Task: estimate the GGA-PBEsol result for NbMoAl6 (P4/mmm).
Answer: formation energy -0.35 eV/atom

Task: estimate the MS-B86bl result for LaLuSi2 (Amm2).
Answer: density of states within about 0.2 eV of the Fermi level 0.656 states/eV per atom and mean Fermi velocity 3.380 10⁵ m/s

Task: estimate the WC result for cubic AlCo2Mn (Pm-3m, #221) (remark: doubtful: it includes the strain energy of another functional's geometry).
Answer: energy relative to the Fm-3m order 57.50 meV/atom

Q: What does r²SCAN give for orthorhombic Zn3SnS2Se2 (Cmm2, #35)?
A: The mean electron effective mass is 0.29 m_e.

Task: estimate the r²SCAN result for tetragonal CuUAs2 (P4/nmm, #129).
Answer: net magnetic moment 0.61 μB/atom
When CuUAs2 (P4/nmm) is measured, the saturation moment per atom is 0.3175 μB (single crystal, magnetisation).

Q: What does GW (G₀W₀@r2SCAN) give for C12H14Cl2N2O8 (P-1) (at 4.5 GPa)?
A: The calculated smallest direct gap is 6.001 eV.

Q: What does GGA-PBEsol give for CoCu (Pmma) (at 20 GPa)?
A: The calculated band gap is 0.00 eV.

Q: What does PBEsol+SOC give for hexagonal Au5La (P6/mmm, #191) (lattice parameters set to PuAu5 values)?
A: The density of states within about 0.2 eV of the Fermi level is 0.473 states/eV per atom.

Task: estimate the r2SCAN+D3(BJ) result for tetragonal Li10SiP2Se12 (P42mc, #105).
Answer: volume 21.6 Å³/atom

Task: estimate the HSE result for orthorhombic Sn2Hg2Se3Te (Amm2, #38) (remark: doubtful: it includes the strain energy of another functional's geometry).
Answer: formation energy -0.15 eV/atom

Q: What does MS0 give for trigonal Hf6C2B (P-31m, #162) (P-31m site ordering, fraction of unlike pairs = 33%) (remark: doubtful: it includes the strain energy of another functional's geometry)?
A: The energy relative to the P-31m order with 67% unlike pairs is 16.64 meV/atom.

Q: What does PET-MAD-S 1.6 (machine-learned potential) give for rhombohedral Na2RbP (R3m, #160)?
A: The bulk modulus is 15 GPa.